DFT-PBEsol predicts that the (010) surface of TiW$_{7}$ intermetallic in Cmmm (8.9 Å thick layer) has a work function of 4.9 eV.
DFT-PBEsol gives the (010) surface of YScIn$_{2}$N$_{4}$ (yttrium scandium indium nitride) in Cm (8.3 Å thick layer) an ionization potential of 3.9 eV.
DFT-PBE gives MgZn3O4 in Amm2 a cell parameter a of 3.277 Å, a lattice parameter b of 6.537 Å and a lattice parameter c of 9.208 Å.
DFT (LDA) predicts that Ru$_{2}$CoCuAl$_{8}$ intermetallic in P4/mmm has a density of electronic states g(E) within roughly 0.4 eV on either side of the Fermi level of 0.391 states/eV per atom.
DFT-r2SCAN predicts that the (010) surface of HfVSi$_{4}$ (hafnium vanadium silicide) in Amm2 (5.4 Å thick layer) has a work function of 4.6 eV.
In experiments on undoped C (phase not stated), the band gap is 5.47 eV (300 K). DFT-PBE predicts that a neutral F interstitial in bct C in I4/mmm (32-atom cell) (remark: doubtful: the moment doesn't fit the electron count, so bands are partly filled on this k-mesh) has a calculated max. energy gap near E$_{F}$ of 1.981 eV and a calculated highest occupied to lowest unoccupied eigenvalue gap of 0.000 eV.
PET-OMat-S (machine-learned potential) gives a neutral Y vacancy defect (VY) in InYSc$_{2}$N$_{4}$ (indium yttrium scandium nitride) in Pmm2 (32-site supercell, all Δμ = 0 relative to the elemental phases) an energy of formation of 8.9 eV.
DFT (LDA) gives ZrScAg$_{6}$ intermetallic in P-6m2 a calculated VBM–CBM gap of 0.0 eV.
DFT-PBEsol predicts that an atomically thin sheet of ordered InTe$_{0.5}$S$_{0.5}$ has a formation energy from the elements of -0.4 eV per atom.
DFT-r2SCAN gives the (010) surface of Pt$_{2}$SSe$_{2}$Te in Cm (7.6 Å thick layer) a density of electronic states g(E) within roughly 0.2 eV on either side of the Fermi level of 0.531 states/eV per atom.
DFT-r2SCAN gives the (10-10) surface of Sn3STe2 in P-3m1 (15.0 Å film) a calculated VBM–CBM gap of 0.2 eV.
DFT-PBEsol gives a neutral Sb vacancy defect (VSb) (next to 6 Au and 3 Cu) in AuCuSb (gold copper antimonide) in Pmm2 (cell size N$_{atoms}$ = 24) an average outward displacement of the defect's nearest neighbors of -0.145 Å and a maximum host-atom displacement Δr$_{max}$ of 0.647 Å.
DFT-PBEsol predicts that the (010) surface of AlBN$_{2}$ in Cm (5.4 Å thick layer) has a surface energy γ of 1.6 J m⁻².
rev-vdW-DF2 gives a sheet of Ni2Cl3Br in C2/m (2 layers) a cleavage energy E$_{cl}$ of 0.2 J m⁻².
DFT-r2SCAN gives SnGeSi$_{4}$O$_{12}$ in C222 a V/N of 15 Å^3/atom.
PBE+D3(BJ) predicts that an atomically thin sheet of In$_{2}$GaSe$_{2}$S in Cm (layer count 2) has a calculated smallest valence-to-conduction band gap at the same k-point of 1.164 eV.
DFT-PBE gives NaLiCuW2O8 in P1, triclinic an avg. distance from Na to its 5 NNs of 2.249 Å.
PBE+D3(BJ) gives S-site Sb (SbS) in B$_{2}$S$_{2}$Te in I4$_{1}$md (substitution level 1/12) (remark: doubtful: it includes the strain energy of another functional's geometry) a ΔE$_{sub}$ of 2.2 eV.
WC predicts that the (010) surface of ordered W$_{0.75}$Mo$_{0.25}$ in Cmmm (6.7 Å thick layer) has a work function of 5.0 eV.
Experimentally, BN (cubic, F-43m) has an electron affinity of -0.3 eV. DFT-PBE gives the (10-10) surface of w-boron nitride in P6$_{3}$mc (6.6 Å thick layer) an electron affinity (EA) of 1.3 eV.
DFT-PBEsol gives Bi substituting for Te (site 2 of 2) in Ge2TeSe in R3m (1 in 8) a ΔE$_{sub}$ of 0.9 eV.
r2SCAN+rVV10 gives an atomically thin sheet of chromium sulfide bromide in Pmmn (1L) an avg. NN distance r$_{NN}$ of 2.427 Å, a separation of the outermost nuclei along the surface normal of 5.607 Å, a cell parameter a of 3.519 Å and a lattice parameter b of 4.736 Å.
PBEsol+D3(BJ)-ATM+SOC predicts that an atomically thin sheet of 3R-tungsten disulfide in R3m (layer count 4) has a hole conductivity effective mass (directional harmonic mean) of 0.548 m₀.
DFT-r2SCAN predicts that the (11-20) surface of FeCo2 in P-6m2 (7.3 Å film) (remark: doubtful: it includes the strain energy of another functional's geometry) has a surface energy γ of 1.8 J m⁻².
In experiments on bulk SiC (3C, F-43m), the smallest direct gap is 6.0 eV (298 K). DFT (LDA) gives the (10-10) surface of wurtzite silicon carbide (hydrogen-terminated film, 10.7 Å thick) a calculated smallest valence-to-conduction band gap at the same k-point of 2.958 eV.
HSE06@PBE predicts that an atomically thin sheet of MoSeTe in P-3m1 (1L) (remark: doubtful) has an electron affinity (EA) of 3.1 eV.
DFT-PBEsol gives a (111)-oriented film of nickel (thickness ≈ 14 Å, Ru substituted for the outermost Ni) a net magnetic moment μ of 0.3 μB/atom.
DFT-PBE gives a sheet of CrSiTe3 a cell parameter a of 6.829 Å and a separation of the outermost nuclei along the surface normal of 3.447 Å.
DFT-PBEsol predicts that a neutral Al vacancy defect (VAl) (site 1 of 3) in ordered Ta$_{0.5}$Nb$_{0.5}$Al$_{3}$ in Cmmm (32-site supercell, all Δμ = 0 relative to the elemental phases) has an energy of formation of 2.3 eV.
HSE03 gives Bi-site Sn (SnBi) (4-fold site) in a sheet of Bi$_{2}$OS$_{2}$ (substitution level 1/8) (remark: doubtful) a work function of 4.9 eV.
Experiment gives MgO (Fm-3m) a bulk modulus of 163.1 GPa (experimental value quoted from Sinogeikin and Bass). rVV10 gives rock salt magnesium oxide a compression modulus of 153 GPa.
MACE-MPA-0 (machine-learned potential) predicts that ScTaFe intermetallic in Fmmm has a min. optical phonon freq. at Γ (imag. as negative) of 82.86 1/cm.